Computed values

When PbAs$_2$O$_4$ (P2$_1$/c) is calculated with r2SCAN meta-GGA, the highest phonon frequency is 797 cm-1, the mean phonon frequency is 315 cm-1, the Debye temperature of the mean phonon frequency is 604 K, the widest phonon gap is 53 cm-1, the zero point energy is 58.6 meV/atom and the isochoric specific heat at 298 K is 0.329 J/(g K).
We ran r2SCAN meta-GGA on triclinic CuLi₆B₄O₁₀ (P1̄) and found that its highest phonon frequency is 1543 cm-1, its highest longitudinal phonon frequency at gamma is 1539 cm-1, its mean phonon frequency is 542 cm-1, its Debye temperature of the mean phonon frequency is 1041 K, its widest phonon gap is 153 cm-1 and its zero point energy is 100.9 meV/atom.
When HfSnO$_3$ (R$\bar{3}$) is calculated with r²SCAN+rVV10, the highest phonon frequency is 693 cm-1, the mean phonon frequency is 312 cm-1, the Debye temperature of the mean phonon frequency is 599 K, the widest phonon gap is 35 cm-1, the zero point energy is 58.0 meV/atom and the isochoric specific heat at 298 K is 0.290 J/(g K).
We ran r2SCAN meta-GGA on Pb3ZrTi2O9 (Cm) and found that its highest phonon frequency is 823 cm-1, its highest longitudinal phonon frequency at gamma is 821 cm-1, its mean phonon frequency is 297 cm-1, its Debye temperature of the mean phonon frequency is 569 K, its widest phonon gap is 23 cm-1 and its zero point energy is 55.2 meV/atom.
We ran r2SCAN meta-GGA on La$_4$MnOSe$_6$ (P6$_3$mc) and found that its highest phonon frequency is 365 cm-1, its highest longitudinal phonon frequency at gamma is 363 cm-1, its mean phonon frequency is 137 cm-1, its Debye temperature of the mean phonon frequency is 262 K, its widest phonon gap is 116 cm-1 and its zero point energy is 25.4 meV/atom.
We ran r2SCAN meta-GGA on Pb$_2$(SO$_4$)F$_2$ (C2/c) and found that its highest phonon frequency is 1179 cm-1, its highest longitudinal phonon frequency at gamma is 1179 cm-1, its mean phonon frequency is 347 cm-1, its Debye temperature of the mean phonon frequency is 666 K, its widest phonon gap is 339 cm-1 and its zero point energy is 64.6 meV/atom.
When LiLa2IrO6 (P21/c) is calculated with r2SCAN meta-GGA, the highest phonon frequency is 687 cm-1, the mean phonon frequency is 316 cm-1, the Debye temperature of the mean phonon frequency is 607 K, the widest phonon gap is 55 cm-1, the zero point energy is 58.8 meV/atom and the isochoric specific heat at 298 K is 0.349 J/(g K).
We ran r2SCAN meta-GGA on bcc Cr and found that its highest phonon frequency is 308 cm-1, its mean phonon frequency is 236 cm-1, its Debye temperature of the mean phonon frequency is 453 K, its widest phonon gap is 0 cm-1, its zero point energy is 43.9 meV/atom and its isochoric specific heat at 298 K is 0.430 J/(g K). Experimentally, it has a Debye temperature of 630 K (low-temperature value).
When Zn$_3$BeTe$_4$ (I$\bar{4}$2m) is calculated with r²SCAN+rVV10, the highest phonon frequency is 448 cm-1, the highest longitudinal phonon frequency at gamma is 448 cm-1, the mean phonon frequency is 165 cm-1, the Debye temperature of the mean phonon frequency is 316 K, the widest phonon gap is 214 cm-1 and the zero point energy is 30.7 meV/atom.
When YAgTe$_2$O$_8$ (I$\bar{4}$) is calculated with r2SCAN meta-GGA, the highest phonon frequency is 811 cm-1, the highest longitudinal phonon frequency at gamma is 807 cm-1, the mean phonon frequency is 338 cm-1, the Debye temperature of the mean phonon frequency is 648 K, the widest phonon gap is 281 cm-1 and the zero point energy is 62.8 meV/atom.
We ran r²SCAN+U on NiIn2GeO6 (R3) and found that its highest phonon frequency is 677 cm-1, its highest longitudinal phonon frequency at gamma is 671 cm-1, its mean phonon frequency is 361 cm-1, its Debye temperature of the mean phonon frequency is 693 K, its widest phonon gap is 11 cm-1 and its zero point energy is 67.2 meV/atom.
We ran r2SCAN meta-GGA on U$_2$ZrS$_5$ (Pnma) (remark: may be too low, without LO-TO splitting) and found that its highest phonon frequency is 344 cm-1.
We ran r2SCAN meta-GGA on Ga$_2$Al$_2$As$_2$O$_9$ (Pbam) and found that its highest phonon frequency is 952 cm-1, its highest longitudinal phonon frequency at gamma is 952 cm-1, its mean phonon frequency is 415 cm-1, its Debye temperature of the mean phonon frequency is 797 K, its widest phonon gap is 67 cm-1 and its zero point energy is 77.2 meV/atom.
When LaZnAsO (R$\bar{3}$m) is calculated with r2SCAN meta-GGA, the highest phonon frequency is 525 cm-1, the highest longitudinal phonon frequency at gamma is 525 cm-1, the mean phonon frequency is 190 cm-1, the Debye temperature of the mean phonon frequency is 365 K, the widest phonon gap is 0 cm-1 and the zero point energy is 35.4 meV/atom.
We ran r2SCAN meta-GGA on perovskite YRuO$_3$ and found that its highest phonon frequency is 666 cm-1, its highest longitudinal phonon frequency at gamma is 666 cm-1, its mean phonon frequency is 347 cm-1, its Debye temperature of the mean phonon frequency is 667 K, its widest phonon gap is 0 cm-1 and its zero point energy is 64.6 meV/atom.
We ran r2SCAN meta-GGA on Zr$_8$C$_4$O (P$\bar{4}$m2) and found that its highest phonon frequency is 578 cm-1, its mean phonon frequency is 297 cm-1, its Debye temperature of the mean phonon frequency is 569 K, its widest phonon gap is 62 cm-1, its zero point energy is 55.1 meV/atom and its isochoric specific heat at 298 K is 0.336 J/(g K).
When KNiAsO$_4$ (R$\bar{3}$) is calculated with r²SCAN+U, the highest phonon frequency is 899 cm-1, the highest longitudinal phonon frequency at gamma is 896 cm-1, the mean phonon frequency is 360 cm-1, the Debye temperature of the mean phonon frequency is 691 K, the widest phonon gap is 244 cm-1 and the zero point energy is 67.0 meV/atom.
When BaCe2O4 (Pnma) is calculated with r²SCAN+U, the highest phonon frequency is 542 cm-1, the highest longitudinal phonon frequency at gamma is 542 cm-1, the mean phonon frequency is 228 cm-1, the Debye temperature of the mean phonon frequency is 437 K, the widest phonon gap is 31 cm-1 and the zero point energy is 42.3 meV/atom.
We ran r2SCAN meta-GGA on Na$_2$LiGaAs$_2$ (Cmce) and found that its highest phonon frequency is 393 cm-1, its mean phonon frequency is 177 cm-1, its Debye temperature of the mean phonon frequency is 340 K, its widest phonon gap is 79 cm-1, its zero point energy is 33.0 meV/atom and its isochoric specific heat at 298 K is 0.511 J/(g K).
When PdSb$_2$O$_6$ (P4$_2$/mnm) is calculated with r2SCAN meta-GGA (remark: may be too low, without LO-TO splitting), the highest phonon frequency is 760 cm-1.
When Nb3Sb (Pm-3n) is calculated with r2SCAN meta-GGA, the highest phonon frequency is 259 cm-1, the mean phonon frequency is 170 cm-1, the Debye temperature of the mean phonon frequency is 327 K, the widest phonon gap is 0 cm-1, the zero point energy is 31.7 meV/atom and the isochoric specific heat at 298 K is 0.235 J/(g K). Measurements on it find a Debye temperature of 345 K (by calorimetry).
When Li$_7$TaO$_6$ (R3) is calculated with r2SCAN meta-GGA, the highest phonon frequency is 811 cm-1, the highest longitudinal phonon frequency at gamma is 798 cm-1, the mean phonon frequency is 415 cm-1, the Debye temperature of the mean phonon frequency is 797 K, the widest phonon gap is 28 cm-1 and the zero point energy is 77.3 meV/atom.
When La$_4$O$_4$S$_3$ (Amm2) is calculated with r2SCAN meta-GGA, the highest phonon frequency is 539 cm-1, the highest longitudinal phonon frequency at gamma is 522 cm-1, the mean phonon frequency is 238 cm-1, the Debye temperature of the mean phonon frequency is 457 K, the widest phonon gap is 0 cm-1 and the zero point energy is 44.3 meV/atom.
We ran r²SCAN+U on MnV(PO4)2F2 (P-1) and found that its highest phonon frequency is 1212 cm-1, its highest longitudinal phonon frequency at gamma is 1191 cm-1, its mean phonon frequency is 473 cm-1, its Debye temperature of the mean phonon frequency is 908 K, its widest phonon gap is 185 cm-1 and its zero point energy is 88.0 meV/atom.